Formula, Space group, System, Theory, Remark, Result, expt.
trigonal PtSe10Sn4, P-3m1, -, rev-vdW-DF2, -, calculated VBM–CBM gap 0.00 eV, -
tetragonal MgPb4SSe4, I4mm, -, MACE-MPA-0 (machine-learned potential), -, formation energy per atom -0.66 eV/atom, -
trigonal AlGa2N3, P3m1, -2% uniaxial strain parallel to [11-20], DFT-PBEsol, -, calculated lowest direct bandgap 2.269 eV, "AlGa2N3 (alloy, P63mc): band gap = 4.09 eV (film, photoluminescence peak)"
tetragonal Cu9Pt2Ti, P4/mmm, -, DFT-PBEsol, -, formation energy per atom -0.08 eV/atom, -
cubic C6Cr21Ga2, Fm-3m, -, DFT-PBE, -, formation energy per atom -0.04 eV/atom, -
tetragonal BaCaNb2O6, P4/mmm, -1% equibiaxial strain in (001), PET-OMat-S (machine-learned potential), -, volume 13.6 Å^3/atom, -
tetragonal Cd2SSe, P-4m2, +3% equibiaxial strain in (110), DFT-PBE, -, calculated lowest direct bandgap 0.526 eV, -
tetragonal GaN2Sc, P4/mmm, -, DFT (LDA), doubtful: it includes the strain energy of another functional's geometry, energy relative to the R-3m ordering 61.30 meV atom⁻¹, -
Heusler InMgNi2, -, -, DFT-PBEsol, -, elastic stiffness constant C44 88.19 GPa; Voigt-Reuss-Hill Poisson ratio ν_VRH 0.343, -
trigonal MoReS2Se2, P3m1, -, PBE+D3(BJ), -, a-axis length 3.221 angstrom; length of lattice vector c 24.50 angstrom; ρ_calc 7.607 g/cc; average nearest-neighbor distance 2.446 angstrom, -
Zr3HfO8, Amm2, "+1.5% biaxial strain in the (001) plane, other dimensions held", DFT-PBE, -, calculated lowest direct bandgap 4.033 eV, -
Hf, Fm-3m, -, AM05, -, θ_D from elastic constants 220.5 K, Hf (P63/mmc): Debye temperature = 252 K (99.96% purity)